Crystal & Symmetry & System & Method & Remark & Magnetic moment [μB per atom] & measured \\
\hline
tetragonal FePd$_{2}$Ni$_{3}$ & P4mm & in the FeCo$_{2}$Ni$_{3}$ lattice & DFT-LDA & - & 0.78 & - \\
trigonal Mn$_{4}$Sn$_{2}$CN & P$\bar{3}$m1 & - & GGA-PBEsol & - & 0.84 & - \\
MnTiCl$_{6}$ & - & atomically thin sheet, in-plane ε$_{xx}$ = ε$_{yy}$ = +2.4% & HSEsol & - & 0.62 & - \\
calcite-type VBO3 & R-3c & +0.5% biaxial strain in the (0001) plane & GGA-PBE & - & 0.40 & unstrained VBO3 (R-3c): net moment = 0.362 μB/atom (from static magnetisation) \\
cubic CoAuCuIn & F$\bar{4}$3m & (110) biaxial strain, ε = -3.6% & r²SCAN & - & 0.37 & - \\
B2 TiAu & Pm$\bar{3}$m & - & PW91 & - & 0.52 & - \\
tetragonal Ru$_{2}$PtCoAl$_{2}$ & P4mm & - & GGA-PBE & - & 0.40 & - \\
orthorhombic Fe$_{4}$Co$_{3}$Ni & Pmm2 & (010) biaxial strain, ε = +1% & GGA-PBEsol & - & 1.91 & - \\
thortveitite-type Mn$_{2}$V$_{2}$O$_{7}$ & - & uniaxial strain ∥ [010]: +1.2% & SCAN & - & 0.91 & - \\
PtVSe₄ & P3̄m1 & - & rev-vdW-DF2 & - & 0.20 & - \\
rhombohedral NiBi$_{2}$SnO$_{6}$ & R3 & - & GGA-PBE & - & 0.20 & - \\
SnRuBa₂O₆ & P4/mmm & - & GGA-PBEsol & doubtful & 0.03 & - \\
orthorhombic Co$_{3}$SiP$_{2}$ & Cmc2$_{1}$ & - & GGA-PBE & - & 0.00 & - \\
monoclinic CoV$_{2}$P$_{2}$O$_{10}$ & P2$_{1}$/c & - & r²SCAN & - & 0.33 & - \\
monoclinic CoCd$_{3}$O$_{4}$ & Pm & - & HSE & - & 0.00 & - \\
trigonal CoPtCu & P3m1 & (0001) biaxial strain, ε = +0.8% & DFT-LDA & - & 0.61 & - \\
MnFeSSe & - & atomically thin sheet, uniaxial strain of -2.4% in the sheet plane, transverse to the shortest primitive vector & DFT-LDA & doubtful & 0.31 & - \\
tetragonal La$_{2}$RuAlO$_{6}$ & P4/mmm & - & HSE03 & - & 0.10 & - \\
rhombohedral Co$_{3}$Pt$_{3}$Fe$_{2}$ & R3m & - & GGA-PBE & - & 1.49 & - \\
FeNbS2Te2 & P-6m2 & - & rev-vdW-DF2 & - & 0.25 & - \\
tetragonal Pb$_{2}$FeN$_{2}$ & I4/mmm & - & TPSS & not the ground state & 0.64 & - \\
rhombohedral Ni$_{3}$Fe & R$\bar{3}$m & - & r²SCAN & - & 1.21 & Fe0.25Ni0.75 (Pm-3m): saturation moment per atom = 1.22 μB (single crystal, 300 K, atomically ordered, volume magnetization) \\
Sr2CdFeO4 & I4/mmm & -2.4% biaxial strain in the (100) plane & LAK & - & 0.48 & - \\
Heusler FeCo$_{2}$Ge & Fm$\bar{3}$m & - & DFT-LDA & - & 1.22 & saturation moment per atom = 1.435 μB (full-Heusler) \\